## Ge2ZnO2Cl2 [C2/m]
DFT (LDA) results
mean electron mass: 0.66 electron masses

## Cu-Mn-Ga compound Cu2MnGa [Fm-3m]
RPA@PBEsol results
remark: doubtful: it includes the strain energy of another functional's geometry
energy of formation: -0.13 eV per atom

## Nb-Pt-Ag compound Nb2PtAg3 [Pmm2]
PET-OMat-S (machine-learned potential) results
lowest optical phonon at the zone centre (negative if imaginary): 47.27 cm⁻¹

## nickel palladium telluride (Ni3PdTe8) [C2/m]
DFT-PBEsol results
density of states within about 0.4 eV of the Fermi level: 0.529 states/eV per atom

## Nb-Al-Mo compound Nb3Al2Mo4 [P-3m1], -1.5% axial strain in the [1-100] direction
DFT-r2SCAN results
density of states within about 0.2 eV of the Fermi level: 0.581 states/eV per atom
energy relative to the unstrained cell: 2.050 meV/atom
uniaxial stress, positive in tension: -2.783 GPa

## Al3In2N2Sb3 [Cm]
r²SCAN+D3(BJ) results
remark: doubtful: it includes the strain energy of another functional's geometry
energy of formation: -0.26 eV per atom

## Y3ScGeBiTe2 [Pm]
DFT-r2SCAN results
volume: 28.2 Å³ per atom

## ZrWS3Se [Pm], uniaxial strain ∥ [001]: +4.5%, transverse dimensions constant
r²SCAN+rVV10 results
mean distance to the nearest neighbour: 2.488 Å
shortest distance from W to its first shell of neighbours: 2.442 Å
longest distance from W to its first shell of neighbours: 2.582 Å

## rubidium cobalt oxide (RbCo3O6) [C2/m], +2% isotropic strain within the (010) plane
PBEsol+SOC results
density of states within about 0.2 eV of the Fermi level: 0.671 states/eV per atom
largest spin moment on one atom: 0.546 μB
largest orbital moment on one atom, in size: 0.065 μB

## strontium zinc silicide (Sr3Zn4Si2) [C2/m], at 3 GPa
PBEsol+D3(BJ) results
density of states within about 0.2 eV of the Fermi level: 0.438 states/eV per atom

## barium gold hafnium selenide (BaAu2HfSe4) [I222]
MS0 results
remark: doubtful: it includes the strain energy of another functional's geometry
energy of formation: -1.06 eV per atom

## Sn2Pb2SSe3 [P3m1], at 1.5 GPa
DFT (LDA) results
hole mass (harmonic mean over directions): 0.295 m_e

## ordered MgS0.6Se0.4 [Cm]
PBE0 results
calculated band gap: 4.57 eV

## mercury beryllium sulfide (Hg3BeS4) [Amm2]
SOGGA11 results
energy of formation: -0.27 eV per atom

## orthorhombic CuGeO3
HSE06+D3(BJ) results
calculated band gap: 3.34 eV
observed: optical gap = 3.5 eV (roughly, at an unstated temperature, from the absorption edge)

## Sr2TaNbN2O4 [P4cc], at 7.5 GPa
mTASK results
calculated smallest direct gap: 2.132 eV

## lithium lanthanum tantalum oxide (LiLa2TaO6) [P2_1/c], at 12 GPa
r²SCAN+D3(BJ)-ATM results
volume: 11.7 Å³ per atom

## AuNCO [Pm]
rev-vdW-DF2 results
mean distance from the Au site to its 2 nearest neighbours: 2.104 Å

## C18H16N4O2 [P-1], at 2 GPa
HSE06+D3(BJ) results
calculated band gap: 2.36 eV

## ordered Mg0.2Hg0.8S [P3m1]
DFT-PBEsol results
remark: doubtful: the gap is so narrow that the bands may be crossed or inverted
calculated smallest direct gap: 0.035 eV

## ordered InAs0.875Sb0.125 [R3], uniaxial strain ∥ [11-20]: +3%, transverse dimensions constant
DFT-PBEsol results
mean distance to the nearest neighbour: 2.655 Å
shortest distance from In to its first shell of neighbours: 2.636 Å
longest distance from In to its first shell of neighbours: 2.889 Å

## sodium calcium tantalum oxide (NaCa3Ta2O9) [P-3m1]
DFT-r2SCAN results
density of states within about 0.4 eV of the Fermi level: 0.514 states/eV per atom

## barium strontium hafnium oxide (BaSrHf2O6) [Fm-3m]
DFT-HSE06 results
calculated smallest direct gap: 5.268 eV

## zirconium cobalt selenide (Zr4CoSe8) [C2/m]
DFT-PBEsol results
energy of formation: -1.22 eV per atom